[HSE06 hybrid DFT] CsTm(SO4)2 in P-3m1 (remark: 4f levels left out): calculated least direct gap = 7.55 eV
[r2SCAN meta-GGA] MnO2 (manganese(IV) oxide) in Pa-3: calculated least direct gap = 1.27 eV; vs measured: MnO2 (pyrolusite, P42/mnm): band gap = 0.25 eV
[HSE06 hybrid DFT] EuCuTeF in P4/nmm: calculated least direct gap = 2.24 eV
[HSE06 hybrid DFT] LiCuPdI6 in R3: calculated least direct gap = 1.16 eV
[HSE06 hybrid DFT] RbAlF4 (rubidium tetrafluoroaluminate) in Pmmn: calculated least direct gap = 9.62 eV
[HSE06 hybrid DFT] KMgInSb2 in I-4m2: calculated least direct gap = 0.63 eV
[r2SCAN meta-GGA] MgBe2S4 in Pnnm: calculated least direct gap = 2.42 eV
[HSE06 hybrid DFT] Tl2HgTiSe4 in I-42m: calculated least direct gap = 1.95 eV
[HSE06 hybrid DFT] Ag2PdO2 in Immm: calculated least direct gap = 2.28 eV
[HSE06 hybrid DFT] Cs2ZrSb2 in Ibam: calculated least direct gap = 0.86 eV
[HSE06 hybrid DFT] BiCuSCl2 in Cmcm: calculated least direct gap = 1.64 eV; vs measured: optical gap = 1.25 eV (at an unstated temperature, by diffuse reflectance, on a polycrystalline sample)
[HSE06 hybrid DFT] CdB2O4 (cadmium metaborate) in P2_1/c: calculated least direct gap = 5.16 eV
[HSE06 hybrid DFT] AcBr3 (actinium tribromide) in P6_3/mmc: calculated least direct gap = 3.86 eV
[HSE06 hybrid DFT] LiLaTeF2 in R-3m: calculated least direct gap = 3.43 eV, density = 5.44 g/cm³, energy above competing phases = 38 meV/atom
[r2SCAN meta-GGA] Na2Li2PbO4 in C2: calculated least direct gap = 1.38 eV
[r2SCAN+U] orthorhombic chromium orthovanadate: calculated least direct gap = 2.68 eV
[r2SCANh] Li4BaS3 in I-42m: calculated least direct gap = 3.84 eV, density = 2.55 g/cm³, energy above competing phases = 374 meV/atom
[HSE06 hybrid DFT] BiNBr3 in F222: calculated least direct gap = 3.62 eV
[HSE06 hybrid DFT] Ag2PS3 (silver hexathiohypodiphosphate) in C2/m: calculated least direct gap = 2.83 eV
[HSE06 hybrid DFT] Tl2SnTe2 in Cm: calculated least direct gap = 0.78 eV
[HSE06 hybrid DFT] Ca2MgC6 in Cmce: calculated least direct gap = 2.80 eV
[r2SCANh] Cu2CoO4 in P-1: calculated least direct gap = 0.90 eV, density = 5.75 g/cm³
[HSE06 hybrid DFT] MnSe in P4/nmm: calculated least direct gap = 3.41 eV, density = 4.07 g/cm³; vs measured: MnSe (F-43m): band gap = 3.4 eV (film); MnSe (cubic, Fm-3m): density = 5.59 g/cm³ (288 K)
[r2SCAN meta-GGA] La2TcO5 in P21/m: calculated least direct gap = 1.69 eV